{"compound": "CSi2Ge3", "space_group": "Imm2", "method": "DFT (LDA)", "calculated band gap [eV]": 0.00}
{"compound": "HfRuIrGa", "space_group": "F-43m", "system": "on the lattice of TiRuIrGa", "method": "DFT-HSE06", "remark": "doubtful", "calculated smallest direct gap [eV]": 0.321}
{"compound": "Fe2Pd2Al", "space_group": "R-3m", "method": "PBEsol+SOC", "net magnetic moment [μB/atom]": 1.15}
{"compound": "ordered SnS0.5Se0.5", "space_group": "Cm", "method": "DFT-PBEsol", "volume [Å³/atom]": 24.9}
{"compound": "CsRbTeF6", "space_group": "P3", "method": "r2SCAN+SOC", "formation energy [eV/atom]": -2.64}
{"compound": "ordered In0.25Al0.75As0.5Sb0.5", "space_group": "R3m", "method": "DFT (LDA)", "volume [Å³/atom]": 26.6}
{"compound": "sphalerite ZnSe", "system": "under uniaxial strain of +1.5% in the [001] direction", "experiment": "unstrained ZnSe (F-43m): electronic permittivity = 6.1 (300 K), refractive index = 2.44 (in the infrared)", "method": "r2SCAN+D3(BJ)-ATM", "lowest optical phonon at the zone centre (negative if imaginary) [cm⁻¹]": 206.7, "mean electronic relative permittivity": 6.401, "long-wavelength refractive index (mean over directions)": 2.530}
{"compound": "beta-V2O5", "space_group": "P21/m", "system": "under uniaxial strain of +2.4% in the [100] direction", "experiment": "unstrained V2O5 (P21/m): highest zone-centre phonon = 1017 cm⁻¹ (powder, Raman spectroscopy)", "method": "PET-MAD-S 1.6+D3(BJ) (machine-learned potential)", "remark": "without LO-TO splitting", "highest zone-center phonon frequency [cm-1]": 1060}
{"compound": "ordered CaGe0.5Si0.5N2", "space_group": "I-4", "method": "BLYP+D3(BJ)", "remark": "doubtful: it includes the strain energy of another functional's geometry", "formation energy [eV/atom]": -1.36}
{"compound": "TiVMoCo", "space_group": "F-43m", "method": "DFT (LDA)", "volume [Å³/atom]": 12.9}
{"compound": "In2BP3", "space_group": "I-4m2", "method": "PET-OMAD-S (machine-learned potential)", "bulk modulus [GPa]": 85}
{"compound": "HfTiZnIn", "space_group": "P4mm", "method": "HSE03", "remark": "without LO-TO splitting", "highest zone-center phonon frequency [cm-1]": 219}